DFT results

We ran r2SCAN on Eu2C6HS (R3m) and found that its B$_{0}$ is 103 GPa. When Be$_{3}$As$_{2}$ (Ia-3) is calculated with diffusion Monte Carlo on cohesion (with LDA's fixed nodes), the DMC cohesive energy is 3.30 eV atom⁻¹. When BaSrSn$_{4}$As$_{4}$ (P-6m2) (non-spin-polarized) is calculated with r2SCAN, the B$_{0}$ is 43 GPa. When Li2TcBr6 (P312) is calculated with r²SCAN+rVV10, the maximum magnetic moment on an individual atom is 2.15 μ_B, the saturation magnetic polarisation J$_{s}$ is 0.00 T and the FM stabilisation energy against the most favourable competing order is -18 meV per magnetic atom. We ran r²SCAN+rVV10 on PbBeF$_{4}$ (P2$_{1}$/m) and found that its D$_{calc}$ is 5.79 g/cm³, its energy relative to competing phases is 26 meV/atom and its atomization energy per atom is 4.83 eV atom⁻¹. We ran r²SCANh on AgCuSiS3 (Cc) and found that its theoretical min. direct gap is 2.16 eV and its energy relative to competing phases is 16 meV/atom. When KBa2Al3Si3 (P-62m) is calculated with r2SCAN, the D$_{calc}$ is 3.17 g/cm³, the energy relative to competing phases is 35 meV/atom, the atomization energy per atom is 3.63 eV atom⁻¹ and the D(E$_{F}$) is 0.46 per eV per atom. We ran r2SCAN on BaS (Pm-3m) and found that its formation enthalpy is -2.2 eV atom⁻¹. In the lab, BaS (Fm-3m) shows a formation enthalpy of -2.411 eV/atom (291 K). We ran r2SCAN on Sc$_{2}$Ni$_{2}$In (P4/mbm) and found that its magnetic moment is 0.0 Bohr magnetons per atom. We ran r²SCAN+rVV10 on HgTi2N2Cl4 (P21/c) and found that its atomic volume is 20 Å^3/atom. When O3-LiCrO$_{2}$ is calculated with spin-polarised G₀W₀@HSE06, the separation between the conduction band edge and the lowest unoccupied d level in G₀W₀ starting from HSE06 is 0.00 eV. When BaZnSbF (P4/nmm) is calculated with r2SCAN, the magnetic moment is 0.0 Bohr magnetons per atom. We ran DD-r²SCANH on LiBO$_{2}$ (P2$_{1}$) and found that its bandgap difference (lowest direct − fundamental, DD-r2SCANH) is 0.00 eV. We ran HSE06 on RuBi4Br2 (C2/m) and found that its theoretical min. direct gap is 1.01 eV. When Co$_{12}$Pt$_{3}$In (Im-3m) is calculated with r2SCAN, the theoretical band gap E$_{g}$ is 0.0 eV. When VMn$_{2}$P (Fm-3m) is calculated with r2SCAN, the D$_{calc}$ is 7.53 g/cm³, the atomization energy per atom is 3.98 eV atom⁻¹ and the D(E$_{F}$) is 0.21 per eV per atom. We ran r2SCAN on Dy$_{2}$Pd$_{2}$Pb (P4/mbm) and found that its atomic volume is 22 Å^3/atom. In experiments on it, the volume is 21.96 Å³/atom (diffraction). We ran r²SCAN+U+rVV10 on Tl$_{3}$MoCl$_{5}$ (Aem2) and found that its magnetic moment is 0.0 Bohr magnetons per atom. When NeSn$_{2}$O$_{2}$ (I4/mmm) is calculated with r²SCAN+rVV10, the magnetic moment is 0.0 Bohr magnetons per atom. When Al3B2P5O20 (P21) is calculated with r2SCAN, the magnetic moment is 0.0 Bohr magnetons per atom. We ran r2SCAN on EuGa$_{2}$O(BO$_{3}$)$_{2}$ (C2) and found that its formation enthalpy is -2.5 eV atom⁻¹. When La$_{4}$CdPb (P-6m2) is calculated with r2SCAN, the formation enthalpy is -0.4 eV atom⁻¹. We ran HSE06 on orthorhombic GeSe and found that its theoretical min. direct gap is 1.19 eV. In experiments on it, the smallest direct gap is 1.15 eV (single crystal, room-temperature absorption). We ran PBE on rhombohedral PrZnPO and found that its formation enthalpy is -1.8 eV atom⁻¹. When K$_{3}$BiO$_{3}$ (Cm) (non-spin-polarized) is calculated with r2SCAN, the theoretical min. direct gap is 3.14 eV. We ran HSE06 on RbAu (Cmcm) and found that its theoretical min. direct gap is 0.29 eV. We ran PBE on Nb$_{9}$Ru$_{4}$Os$_{3}$ (Pm-3m) and found that its atomic volume is 16 Å^3/atom. We ran r2SCAN on CoSe (P-3m1) and found that its D$_{calc}$ is 5.23 g/cm³, its energy relative to competing phases is 67 meV/atom and its atomization energy per atom is 3.86 eV atom⁻¹. In the lab, CoSe (P63/mmc) shows a cohesive energy of 721 kJ/mol (heats of formation). In the lab, CoSe (phase not stated) shows a density of 7.65 g/cm³ (hexagonal). When Na$_{2}$AgTaS$_{4}$ (I-42m) is calculated with r²SCAN+rVV10, the atomic volume is 26 Å^3/atom. We ran r²SCAN+U on Na2VIO7 (P-1) and found that its D$_{calc}$ is 3.95 g/cm³ and its energy relative to competing phases is 42 meV/atom. When Ta$_{3}$C$_{2}$S$_{2}$ (P-3m1) (non-spin-polarized) is calculated with PBE, the formation enthalpy is -0.8 eV atom⁻¹. When VO2(OH) (Pnma) is calculated with r²SCAN+rVV10, the D$_{calc}$ is 3.06 g/cm³ and the atomization energy per atom is 5.23 eV atom⁻¹.